Computed values

- SnGeSi<sub>2</sub>O<sub>8</sub> (space group Cmmm), -0.8% (001) biaxial strain: RPBE+D3 harmonic mean of the directional hole effective masses 1.376 m₀
- ordered Sb<sub>2</sub>S<sub>1.5</sub>Se<sub>1.5</sub>, ultrathin sheet: DFT (PBE) a-axis length 3.943 angstrom, cell parameter along the b axis 9.594 angstrom, ⟨d<sub>NN</sub>⟩ 2.594 angstrom, separation of the outermost nuclei along the surface normal 6.652 angstrom
- ordered Ge<sub>0.5</sub>Si<sub>0.5</sub>O<sub>2</sub> (space group Cmmm), +3% axial strain in the [010] direction: r2SCAN0 (remark: doubtful: it includes the strain energy of another functional's geometry) total energy per atom referenced to zero strain 21.05 meV per atom
- Tl3Br2I (space group P-6m2): SevenNet-0 (machine-learned potential) volume 41.0 Å³ per atom
- AlBNAs (space group P-6m2), +1% biaxial strain in the (0001) plane, other dimensions held: PBE+D3 average electron effective mass 0.25 m₀
- ordered Ga<sub>0.25</sub>Al<sub>0.75</sub>N (space group Pm), shear strain of +3.6% between the [100] and [010] directions: SCAN calculated direct band gap 3.990 eV [observed: Ga0.25Al0.75N (alloy, wurtzite, P63mc): band gap 5.25 eV (film, 300 K, deep-UV photoluminescence)]
- 4H-BaSrMn<sub>2</sub>O<sub>6</sub>, +2% (0001) biaxial strain: DFT (PBEsol) (remark: not the ground state) volume 12.5 Å³ per atom
- Mo<sub>2</sub>Ti<sub>2</sub>Si<sub>3</sub>Ge (space group Pm), +1% (001) biaxial strain: PET-OMAD-S (machine-learned potential) volume 15.0 Å³ per atom